derived from HSE06, and from the study of doping limits (r2SCAN+rVV10, against HSE06's band edges) predicts that Sr3Ag2S4 in P63mc has a span between the two doping limits of 1.33 eV.
Experiment gives As2Te3 (C2/m) a volume of 28.47 Å³/atom (diffraction). r2SCAN+rVV10 gives As2Te3 (arsenic(III) telluride) in Cm, monoclinic a volume of 30.3 Å³/atom.
r2SCAN gives MnZnGe in Amm2, orthorhombic a volume of 16.1 Å³/atom.
HSE06 predicts that Cs2ZrTe3O12 in R-3m has a calculated least direct gap of 3.99 eV.
r2SCAN gives Ni4ZnGe3 in R3, rhombohedral an energy of formation of -0.20 eV/atom.
r2SCAN predicts that Zn4PS2Br in Pmn21, orthorhombic has a net moment of 0.00 μB/atom.
RPBE gives the (001) facet of Mn2FeAlC in P4/mmm, tetragonal an adsorption energy of H by RPBE of -0.27 eV.
r2SCAN gives VNF in P4/mmm, tetragonal a density of 4.65 g/cm³, an energy above competing phases of 144 meV/atom, a cohesive energy of 5.37 eV/atom and a states at Fermi level of 0.37 per eV per atom.
r2SCAN gives BaPtAl in P4/nmm, tetragonal (elements: metals) an energy of the cheapest swap of two unlike atoms of 2.32 eV.
r2SCAN+rVV10 gives Hg2InBi5 in Cm, monoclinic a bulk modulus of 38 GPa.
r2SCAN with independent particles and HSE06's gap, at long wavelengths gives Ru11TcO47Br in P1 (gap: HSE06, wavelength: 589, thickness: 500) a long-wave refractive index by independent particles of 2.28 and a long-wave birefringence by independent particles of 0.015.
Measurements on CsPbBr3 (Pnma) find a volume of 39.66 Å³/atom (293 K, diffraction). r2SCAN+rVV10 gives orthorhombic CsPbBr3 in Pnma a volume of 39.1 Å³/atom.